First-principles data

Task: estimate the SCAN result for TiAl3-type Pd₃In (No. 139) (at p = 5 GPa).
Answer: density of states within about 0.2 eV of the Fermi energy 0.374 states/eV per atom and mean Fermi velocity ⟨v_F⟩ 6.982 10⁵ m/s

Task: estimate the rev-vdW-DF2 result for MgLi₂SnTe₄ (No. 82).
Answer: volume 32.9 Å^3/atom

Q: What does PET-OMat-S (machine-learned potential) give for MnNi5 (P-6m2)?
A: The Voigt–Reuss–Hill shear modulus is 80.51 GPa, the isotropic Young's modulus in the Voigt–Reuss–Hill (VRH) scheme is 212.2 GPa, the elastic tensor component C11 is 327.9 GPa, the elastic tensor component C12 is 158.3 GPa, the elastic tensor component C13 is 106.8 GPa and the elastic tensor component C33 is 348.2 GPa.

Task: estimate the DFT (r2SCAN) result for TaZrB₄ (No. 191).
Answer: density ρ 9.032 g/cm^3, mean nearest-neighbor separation 2.033 Å, a 3.127 Å, lattice parameter c 6.849 Å and ⟨d_NN⟩ (Ta site, 12-fold coordination) 2.443 Å

Q: What does MS0 give for VWMo2Si8 (P4/mmm)?
A: The volume is 13.2 Å^3/atom.

Q: What does PET-OMat-S (machine-learned potential) give for B₇N₂P₄As (No. 160)?
A: The Voigt–Reuss–Hill shear modulus is 119.1 GPa, the isotropic Young's modulus in the Voigt–Reuss–Hill (VRH) scheme is 289.6 GPa, the elastic tensor component C11 is 295.4 GPa, the elastic tensor component C12 is 126.5 GPa, the elastic tensor component C13 is 57.15 GPa and the elastic tensor component C33 is 464.3 GPa.

Q: What does DD-r2SCANH give for K2MgZnAu2Se4 (C222)?
A: The calculated VBM–CBM gap is 3.22 eV.

Q: What does PBE0 give for Rh2O3(II)-type indium oxide?
A: The calculated direct band gap is 3.200 eV.
Experimentally, In2O3 (cubic bixbyite, Ia-3) has a band gap of 2.7 eV (single crystal, photoemission).

Q: What does DFT-PBEsol give for TaPd₂ (No. 71)?
A: The lowest optical phonon frequency at Γ (imaginary shown as negative) is 121.5 cm^-1.

Task: estimate the TM result for BiIn₂SbTe₆ (No. 6) (biaxially strained by -3% in the (001) plane).
Answer: density of states within about 0.2 eV of the Fermi energy 0.080 states/eV per atom

Q: What does DFT (r2SCAN) give for ZrV₄Mo₃ (No. 123)?
A: The volume is 15.1 Å^3/atom.

Task: estimate the MS0 result for Ge₅C₃ (No. 160).
Answer: enthalpy of formation 0.51 eV/atom

Q: What does DFT-PBEsol give for Mg2ScAg (P4mm)?
A: The compression modulus is 56 GPa.

Q: What does SOGGA give for L12 Ni₃Co (biaxially strained by +1.6% in the (001) plane)?
A: The volume is 10.4 Å^3/atom.

Q: What does TASK give for MnCoSi4 (P4/mmm)?
A: The density of states within about 0.2 eV of the Fermi energy is 0.510 states/eV per atom, the DOS spin polarization near E_F is -68.81 % and the largest on-site spin moment is 0.636 μB.

Task: estimate the DFT (r2SCAN) result for Cu₅AgSi (No. 123) (cell parameters taken from Pd₅AgSi).
Answer: basal-plane resistivity due to electron-phonon scattering at room temperature 16.00 μΩ cm, phonon resistivity ρ_ph parallel to c at room temperature 17.12 μΩ cm, dimensionless electron–phonon coupling λ_el-ph 0.655 and electron mean free path at room temperature 6.241 nm

Q: What does DFT (r2SCAN) give for cubic rhenium trioxide (No. 221)?
A: The calculated VBM–CBM gap is 0.00 eV.
As measured, it has a band gap of 0 eV (metallic, no gap).

Q: What does HSE06+D3(BJ) give for AuAsSe₄ (No. 2) (remark: doubtful)?
A: The directionally averaged hole effective mass (harmonic mean) is 0.572 m_0.

Q: What does r2SCAN+rVV10 give for CdZn3STe3 (R3m)?
A: The calculated VBM–CBM gap is 1.33 eV.

Task: estimate the r2SCAN+D3(BJ) result for RuNO2F6 (Cmmm) (at 4.5 GPa).
Answer: a 6.660 Å, unit-cell edge length b 6.273 Å, lattice parameter c 5.369 Å, density ρ 3.866 g/cm^3, mean nearest-neighbor separation 1.634 Å and shortest N nearest-neighbour distance 1.113 Å

Task: estimate the optB88-vdW result for Co₂GaGe (No. 225).
Answer: total magnetic moment per atom 0.30 μB/atom

Q: What does DFT (r2SCAN) give for PdRuF6 (R-3) (+0.5% biaxial strain in the (0001) plane) (remark: without LO-TO splitting)?
A: The highest Γ-point phonon frequency is 579 cm^-1.

Task: estimate the PET-MAD-S 1.6 (machine-learned potential) result for Mg₃CuZn₂ (No. 123) (remark: doubtful: it relaxed to a cell whose proportions differ from the given one's by over 8%).
Answer: volume 16.4 Å^3/atom

Task: estimate the r2SCAN+rVV10 result for SrCaAl₄O₈ (No. 6).
Answer: m_e* 1.28 m_0